Simulation summary

crystal, space group, case, lab value, functional, remark, result
hexagonal CaAs, "P-62m, hexagonal", -, -, DFT (r2SCAN), -, total magnetic moment per atom 0.00 μB/atom
NaSr2GdTe4, I4/mmm, -, -, r2SCAN+rVV10, -, formation enthalpy -1.75 eV/atom
CaIn2S4, P3m1, -, CaIn2S4 (Fd-3m): volume = 22.33 Å³/atom (diffraction), DFT (r2SCAN), -, volume 25.3 Å3/atom
LuOI, R-3m, -, -, r2SCAN+rVV10, -, compression modulus 42 GPa
Ba2CuOsO6, I4/mmm, -, -, DFT (r2SCAN), -, ρ 7.78 g/cm^3; density of states at the Fermi level 0.60 per eV per atom
orthorhombic Cu₂SnS₃, "C222, orthorhombic", -, -, hybrid DFT (HSE06), -, theoretical energy band gap 0.59 eV
orthorhombic LaCrS₃, "Pnma, orthorhombic", -, -, DFT (r2SCAN), -, theoretical E_g^dir 0.69 eV
orthorhombic Mn₂TcO₄, "Imm2, orthorhombic", -, -, r2SCAN+U, -, formation enthalpy -1.88 eV/atom
Cs2NaAcI6, P21/c, gap: HSE06, -, the Bethe-Salpeter equation (on r2SCAN's bands), -, BSE binding energy of the lowest singlet exciton 1.263 eV; offset above S_1 of the lowest singlet exciton that is not optically dark 87 meV; exciton singlet–triplet splitting 177.0 meV
monoclinic Cu₂TeS₃, "Cc, monoclinic", -, -, HSEsol, -, volume 19.6 Å3/atom
tetragonal PrSF, "P4/nmm, tetragonal", -, -, DFT (PBE), 4f moments left out, total magnetic moment per atom 0.00 μB/atom
rhombohedral Ta₄W₂C₃N₃, "R-3m, rhombohedral", -, -, DFT (r2SCAN), -, volume 10.7 Å3/atom
cubic Nb₄MoRu₃, "Im-3m, cubic", -, -, DFT (PBE), -, compression modulus 233 GPa
(H3O)SiH3F2, P1, -, -, r2SCAN+D3, -, ρ 1.47 g/cm^3
monoclinic ZnCr₂O₂Cl₄, "C2/m, monoclinic", -, -, r2SCAN+rVV10, -, formation enthalpy -1.84 eV/atom
orthorhombic CuVBr₃, "Cmcm, orthorhombic", -, -, r2SCAN+U+rVV10, -, volume 25.5 Å3/atom